{"compound": "ordered Ga0.4Al0.6As", "space_group": "Cm", "system": "-2.4% uniaxial strain along [100], other dimensions held", "method": "GGA-PBEsol", "computed minimum direct energy gap [eV]": 1.279}
{"compound": "ordered Mg0.5Zn0.5O", "space_group": "Pmmn", "system": "+3% biaxial strain in the (100) plane", "method": "optB88-vdW", "computed minimum direct energy gap [eV]": 2.389, "observed": "Mg0.5Zn0.5O (alloy, P63mc): band gap 4.5 eV (film)"}
{"compound": "AgBS2", "space_group": "P21", "method": "SCAN0", "computed minimum direct energy gap [eV]": 3.110}
{"compound": "cesium potassium thallium chloride (CsK2TlCl4)", "space_group": "P2/m", "system": "+1.6% biaxial strain in the (001) plane", "method": "r2SCAN+SOC", "computed minimum direct energy gap [eV]": 4.306}
{"compound": "zinc-blende GaN", "space_group": "F-43m", "method": "HSE", "computed minimum direct energy gap [eV]": 3.001, "observed": "band gap 3.3 eV (zincblende, 0 K, direct)"}
{"compound": "potassium iridium sulfide (KIrS2)", "space_group": "P-3m1", "method": "GGA-PBEsol", "computed minimum direct energy gap [eV]": 1.355}
{"compound": "MgO", "space_group": "P42/mnm", "method": "optB88-vdW", "computed minimum direct energy gap [eV]": 3.356, "observed": "MgO (Fm-3m): band gap 7.8 eV (direct)"}
{"compound": "Mo2SSe2Te", "space_group": "R3m", "system": "+2.4% biaxial strain in the (0001) plane", "method": "r2SCAN+D3(BJ)-ATM", "remark": "doubtful: the gap is so narrow that the bands may be crossed or inverted", "computed minimum direct energy gap [eV]": 0.460}
{"compound": "lanthanum silver cadmium antimonide (LaAgCdSb2)", "space_group": "P3m1", "system": "+3% shear strain between [11-20] and [1-100]", "method": "DD-r2SCANH", "computed minimum direct energy gap [eV]": 0.999}
{"compound": "IO2F", "space_group": "Cc", "system": "+1% biaxial strain in the (010) plane", "method": "DD-r2SCANH", "computed minimum direct energy gap [eV]": 4.560}
{"compound": "NaBiSTe", "space_group": "R3m", "method": "DSH", "computed minimum direct energy gap [eV]": 2.216}
{"compound": "MgSc2GeO6", "space_group": "R3", "method": "HISS", "computed minimum direct energy gap [eV]": 7.312}
{"compound": "Rb2ZnGeSe4", "space_group": "I-42m", "system": "-1% biaxial strain in the (100) plane", "method": "HSE", "computed minimum direct energy gap [eV]": 3.071}
{"compound": "ordered AlP0.5As0.5", "space_group": "P3m1", "system": "-1.2% biaxial strain in the (0001) plane", "method": "HSE", "computed minimum direct energy gap [eV]": 2.932, "elastic strain energy [meV atom⁻¹]": 3.795, "average in-plane stress (tensile positive) [GPa]": -2.353}
{"compound": "wurtzite CdSe", "space_group": "P63mc", "system": "+1.12% shear strain between [1-100] and [0001]", "method": "GGA-PBEsol", "computed minimum direct energy gap [eV]": 0.532, "observed": "unstrained CdSe (P63mc): band gap 1.7 eV (300 K)"}
{"compound": "SBr", "space_group": "Aea2", "method": "r2SCAN+D3(BJ)", "remark": "doubtful: it relaxed to a cell whose proportions differ from the given one's by over 8%", "computed minimum direct energy gap [eV]": 2.349}